Calculated properties

According to DFT-r2SCAN, Sr3CdO (#123) has a maximum local moment m_max of 0.19 μ_B, a magnetisation μ_0M of 0.00 T, a magnitude of the spin polarization at the Fermi level of 0.00 % and an energy by which FM order is favored over the best competing order of -18 meV per magnetic atom.
At the DFT-r2SCAN level, La36W5SbO72 (P-1) (remark: the magnetic order is undecided) shows a maximum local moment m_max of 0.03 μ_B, a magnetisation μ_0M of 0.01 T and a magnitude of the spin polarization at the Fermi level of 48 %.
According to DFT-r2SCAN, MnPt5Ga (#123) has a maximum local moment m_max of 4.04 μ_B, a magnetisation μ_0M of 0.46 T, a magnitude of the spin polarization at the Fermi level of 1 % and an energy by which FM order is favored over the best competing order of 8 meV per magnetic atom.
According to DFT-r2SCAN, CuAl7W12O48 (#1) (remark: the magnetic order is undecided) has a maximum local moment m_max of 1.11 μ_B, a magnetisation μ_0M of 0.02 T and an energy by which FM order is favored over the best competing order of 0.0 meV per magnetic atom.
According to r2SCAN+rVV10, Ca2IrO5 (#62) has a maximum local moment m_max of 1.02 μ_B, a magnetisation μ_0M of 0.00 T and an energy by which FM order is favored over the best competing order of -65 meV per magnetic atom.
At the DFT-r2SCAN level, Ba2LuO4 (#139) shows a maximum local moment m_max of 0.26 μ_B, a magnetisation μ_0M of 0.10 T, a magnitude of the spin polarization at the Fermi level of 96 % and an energy by which FM order is favored over the best competing order of 7 meV per magnetic atom.
According to r2SCAN+rVV10, Hf3Zn3O (Fd-3m) has a maximum local moment m_max of 0.02 μ_B, a magnetisation μ_0M of 0.02 T and a magnitude of the spin polarization at the Fermi level of 8 %.
According to r2SCAN+rVV10, CrTeSe4 (#13) (remark: the magnetic order is undecided) has a maximum local moment m_max of 2.72 μ_B, a magnetisation μ_0M of 0.00 T, a magnitude of the spin polarization at the Fermi level of 0.00 % and an energy by which FM order is favored over the best competing order of -4 meV per magnetic atom.
At the r2SCAN+U level, BiMnO(AsO4) (#2) shows a maximum local moment m_max of 4.22 μ_B, a magnetisation μ_0M of 0.00 T and an energy by which FM order is favored over the best competing order of -4 meV per magnetic atom.
At the DFT-r2SCAN level, ZrMnSb (#129) shows a maximum local moment m_max of 3.61 μ_B, a magnetisation μ_0M of 0.00 T, a magnitude of the spin polarization at the Fermi level of 0.00 % and an energy by which FM order is favored over the best competing order of -13 meV per magnetic atom.
According to r2SCAN+U+rVV10, calcite-type VBO3 (R-3c) has a maximum local moment m_max of 1.60 μ_B, a magnetisation μ_0M of 0.52 T and an energy by which FM order is favored over the best competing order of 7 meV per magnetic atom. When VBO3 (R-3c) is measured, the net moment is 0.362 μB/atom (from static magnetisation).
According to r2SCAN+U, Ni3TeO6 (#146) has a maximum local moment m_max of 1.70 μ_B, a magnetisation μ_0M of 0.00 T and an energy by which FM order is favored over the best competing order of -10.6 meV per magnetic atom. Experimentally, it has an ordered moment of 1.93 μB (for Ni, taken as equal on the three Ni sites, at 1.5 K, by neutron diffraction, on a powder).
According to r2SCAN+rVV10, LaRhBi2 (#129) (remark: the magnetic order is undecided) has a maximum local moment m_max of 0.42 μ_B, a magnetisation μ_0M of 0.05 T, a magnitude of the spin polarization at the Fermi level of 7 % and an energy by which FM order is favored over the best competing order of 1 meV per magnetic atom.
According to r2SCAN+U, Ca3Co16MnO32 (#1) (remark: the magnetic order is undecided) has a maximum local moment m_max of 4.32 μ_B and a magnetisation μ_0M of 0.14 T.
According to r2SCAN+U, BaMn(CO3)F2 (#176) has a maximum local moment m_max of 4.15 μ_B, a magnetisation μ_0M of 0.00 T and an energy by which FM order is favored over the best competing order of -8 meV per magnetic atom.
According to DFT-r2SCAN, Cs12CrIr3F28 (Immm) (remark: the magnetic order is undecided) has a maximum local moment m_max of 1.74 μ_B, a magnetisation μ_0M of 0.01 T and an energy by which FM order is favored over the best competing order of 0.0 meV per magnetic atom.
According to DFT-PBEsol, LiCr2B6 (#191) has a maximum local moment m_max of 1.07 μ_B, a magnetisation μ_0M of 0.00 T, a magnitude of the spin polarization at the Fermi level of 0.00 % and an energy by which FM order is favored over the best competing order of -55 meV per magnetic atom.
At the r2SCAN+U level, Li3Ni4CrO8 (#12) shows a maximum local moment m_max of 2.00 μ_B, a magnetisation μ_0M of 0.42 T, a magnitude of the spin polarization at the Fermi level of 100 % and an energy by which FM order is favored over the best competing order of -24 meV per magnetic atom.
According to DFT-r2SCAN, Fe3Co6NiGa2 (#164) has a maximum local moment m_max of 2.98 μ_B, a magnetisation μ_0M of 1.55 T, a magnitude of the spin polarization at the Fermi level of 27 % and an energy by which FM order is favored over the best competing order of 104 meV per magnetic atom.
At the DFT-r2SCAN level, AgCrZrS4 (#74) shows a maximum local moment m_max of 2.78 μ_B, a magnetisation μ_0M of 0.00 T and an energy by which FM order is favored over the best competing order of -8 meV per magnetic atom.
At the DFT-r2SCAN level, Mn6Ga2C (Fm-3m) shows a maximum local moment m_max of 3.04 μ_B, a magnetisation μ_0M of 0.00 T, a magnitude of the spin polarization at the Fermi level of 0.00 % and an energy by which FM order is favored over the best competing order of -51 meV per magnetic atom.
At the DFT-r2SCAN level, Ra7Co6O19 (#12) (remark: the magnetic order is undecided) shows a maximum local moment m_max of 0.87 μ_B, a magnetisation μ_0M of 0.00 T and an energy by which FM order is favored over the best competing order of 0.0 meV per magnetic atom.
At the r2SCAN+U level, Cu16Mg7VO32 (Cm) (remark: the magnetic order is undecided) shows a maximum local moment m_max of 0.56 μ_B, a magnetisation μ_0M of 0.06 T, a magnitude of the spin polarization at the Fermi level of 100 % and an energy by which FM order is favored over the best competing order of 0.0 meV per magnetic atom.
According to r2SCAN+rVV10, BaMnPF (#129) has a maximum local moment m_max of 3.82 μ_B, a magnetisation μ_0M of 0.00 T and an energy by which FM order is favored over the best competing order of -515 meV per magnetic atom.
At the DFT-r2SCAN level, Fe13Co3 (#123) shows a maximum local moment m_max of 2.84 μ_B, a magnetisation μ_0M of 2.51 T, a magnitude of the spin polarization at the Fermi level of 48 % and an energy by which FM order is favored over the best competing order of 197 meV per magnetic atom.
According to r2SCANh, LaBi3Ni4O12 (#1) has a maximum local moment m_max of 1.65 μ_B, a magnetisation μ_0M of 0.00 T and an energy by which FM order is favored over the best competing order of -71 meV per magnetic atom.
At the DFT-r2SCAN level, CsGdBeTe3 (Cmcm) shows a maximum local moment m_max of 7.01 μ_B, a magnetisation μ_0M of 0.00 T and an energy by which FM order is favored over the best competing order of -3 meV per magnetic atom.
According to DFT-r2SCAN, Heusler Ni2MnSb has a maximum local moment m_max of 3.86 μ_B, a magnetisation μ_0M of 0.92 T, a magnitude of the spin polarization at the Fermi level of 20 % and an energy by which FM order is favored over the best competing order of 8 meV per magnetic atom. In experiments on Ni2MnSb (Fm-3m), the saturation moment per atom is 0.88 μB (L2_1).
According to DFT-r2SCAN, Hg16Cd15AuO16Se16 (#1) (remark: the magnetic order is undecided) has a maximum local moment m_max of 0.21 μ_B, a magnetisation μ_0M of 0.01 T and an energy by which FM order is favored over the best competing order of 0.0 meV per magnetic atom.
According to DFT-r2SCAN, NaGdCl4 (#2) (remark: the magnetic order is undecided) has a maximum local moment m_max of 6.94 μ_B, a magnetisation μ_0M of 0.53 T and an energy by which FM order is favored over the best competing order of 0.0 meV per magnetic atom.
At the DFT-HSE06 level, Gd8Lu7IrO24 (#2) (remark: the magnetic order is undecided) shows a maximum local moment m_max of 6.87 μ_B, a magnetisation μ_0M of 0.00 T and an energy by which FM order is favored over the best competing order of -1 meV per magnetic atom.
At the DFT-r2SCAN level, Ti5Co2Zn4 (#55) (remark: the magnetic order is undecided) shows a maximum local moment m_max of 0.78 μ_B, a magnetisation μ_0M of 0.00 T, a magnitude of the spin polarization at the Fermi level of 0.00 % and an energy by which FM order is favored over the best competing order of -7 meV per magnetic atom.